DFT results

formula; symmetry; system; theory; remark; result; measured
TaWCo6; P4/mmm; -0.8% biaxial strain in the (001) plane; r2SCAN; -; "average DOS within approximately ±0.2 eV of the Fermi level 0.845 states/eV per atom; E(ε) − E(0) 2.212 meV per atom; mean in-plane normal stress in the tension-positive convention -3.802 GPa"; -
Ba3HfZr2O9; Cmmm; -; SevenNet-l3i5 (machine-learned potential); -; "G_VRH 91.47 GPa; VRH-averaged elastic modulus E 228.4 GPa"; -
norsethite BaMgC2O6; R-3m; -; PBE+D3; -; computed direct gap E_g,dir 4.192 eV; -
rocksalt CaS; -; -; PET-OMAD-S (machine-learned potential); -; B_0 62 GPa; bulk modulus 64 GPa (high-pressure equation of state)
Pb4SeTe3; R-3m; under uniaxial strain of +3% in the [11-20] direction; rev-vdW-DF2; -; atomic volume 34.6 Å³/atom; -
SnC5Si2; P3m1; -; PBE; -; lowest q = 0 optical phonon frequency ν_opt (minus sign if imaginary) 87.16 cm⁻¹; -
MgZnTe2; P-4m2; (110) biaxial strain, ε = +2.4%; LDA; -; computed direct gap E_g,dir 1.112 eV; -
AgCuSn8; C222; -; r2SCAN; doubtful: it includes the strain energy of another functional's geometry; E_form 0.15 eV per atom; -
KCu3MnS4; P-43m; +1.5% equibiaxial strain in (001), other strain components zero; PBEsol; -; "mean distance to the closest neighbouring atom 2.315 Å; minimum distance from Mn to its nearest neighbors 2.166 Å; longest Mn–X distance (X = first-shell neighbor) 2.166 Å"; -
PbSe; -; isolated sheet; HSE03; -; computed bandgap 1.53 eV; -
TaNbSe5; Pm; -; PBE; -; "density 5.512 g/cc; mean distance to the closest neighbouring atom 2.517 Å; a 5.170 Å; b-axis length 5.011 Å; lattice parameter c 8.193 Å; lattice parameter β (conventional cell) 108.3 °"; -
TiC; Fm-3m; on the lattice of VC; LDA; -; B_0 456 GPa; unstrained TiC (rock-salt, Fm-3m): bulk modulus 242 GPa
Ge4TeSe3; R3m; under uniaxial strain of +3.6% in the [0001] direction; PBE; -; uniaxial normal stress (compression negative) 0.701 GPa; -
Ta2O5; Pmmn; under uniaxial strain of -1.5% in the [001] direction; PET-OMAD-S (machine-learned potential); -; atomic volume 13.6 Å³/atom; unstrained Ta2O5 (Pmmm): volume 12.73 Å³/atom (diffraction)
Sr3HfSnO7; I4mm; (001) biaxial strain, ε = +2.25%; revPBE; -; average electron effective mass 0.48 m₀; -
WMoTe4; -; isolated sheet; SCAN; -; CBM depth below vacuum 3.72 eV; -
Zn2SeS; P-4m2; +2% biaxial strain in the (001) plane; PBEsol; -; atomic volume 21.1 Å³/atom; -
SrAgSeF; P4/nmm; -; PET-MAD-S 1.6 (machine-learned potential); -; E_form -2.28 eV per atom; -
TiV2NbO8; Cmmm; uniaxially strained by -1.5% along [100], zero transverse strain; PBEsol; -; "average DOS within approximately ±0.4 eV of the Fermi level 0.451 states/eV per atom; degree of spin polarisation around E_F 91.01 %; highest spin magnetic moment among all atomic sites 1.312 μ_B"; -
TaWCN; Pmm2; -; PBEsol; -; "a 2.847 Å; b-axis length 2.921 Å; lattice parameter c 5.052 Å; density 15.45 g/cc; mean distance to the closest neighbouring atom 2.202 Å"; -
Pt3TeSSe4; Cm; -; PBEsol; -; E_form -0.40 eV per atom; -
TaMnNiAl; F-43m; -; RPBE; -; E_form -0.31 eV per atom; -
Ru11Mo; Pmm2; under uniaxial strain of +2% in the [100] direction; CHGNet 0.3.0 (machine-learned potential); -; atomic volume 14.1 Å³/atom; -
stishovite (SiO2); P4_2/mnm; -; PBEsol; without LO-TO splitting; ω_max(Γ) 926 cm⁻¹; highest zone-centre phonon 967 cm⁻¹ (rutile (stishovite), Raman scattering)